r2SCAN predicts that BeTe (F-43m) (+2.25% shear strain between [110] and [001]) has a calculated minimum direct band gap of 3.797 eV. Measurements on unstrained BeTe (F-43m) find a smallest direct gap of 4.2 eV.
PBEsol+D3(BJ) predicts that BeS (P4₂/mnm) has a calculated minimum direct band gap of 3.776 eV.
DD-r2SCANH predicts that PbMgO2 (Pnma) (at 8 GPa) has a calculated minimum direct band gap of 3.342 eV.
r2SCAN0 predicts that LuCoH₆ (R3̄m) (on the lattice of LaCoH6) has a calculated minimum direct band gap of 4.614 eV.
DD-r2SCANH gives Ba₂SH₂ (P3̄m1) (at 6 GPa) a calculated minimum direct band gap of 3.906 eV.
HSE06 gives NaLuO₂ (R3m) a calculated minimum direct band gap of 5.186 eV.
HISS predicts that rock-salt YN (Fm-3m) (+3% uniaxial strain along [001]) has a calculated minimum direct band gap of 2.099 eV, an energy difference ΔE with respect to the unstrained lattice of 11.05 meV/atom and a tension-positive uniaxial stress of 7.732 GPa. In experiments on unstrained YN (Fm-3m), the smallest direct gap is 1.45 eV (powder, optical absorption edge).
HSE06 gives CuBi2ReO6 (C2/m) a calculated minimum direct band gap of 1.966 eV.